Computed values

Q: What does HSE06 hybrid DFT give for LaBi4AgS8 (R3m)?
A: The theoretical bandgap energy is 2.04 eV.

Q: What does DFT (PBEsol) give for Cs2SiCl6 (Fm-3m) (remark: without LO-TO splitting)?
A: The ω_max(Γ) is 408 cm-1.

Task: estimate the DFT (PBEsol) result for BaF4Sn (P4/mmm) (remark: without LO-TO splitting).
Answer: ω_max(Γ) 324 cm-1
Measurements on BaF4Sn (P4/nmm) find a highest zone-centre phonon of 467 cm⁻¹ (powder, Raman at ambient pressure).

Task: estimate the HSE06 hybrid DFT result for C2STa3 (P63/mmc).
Answer: mean density of states in a window of roughly ±0.4 eV centred on E_F 0.271 states/eV per atom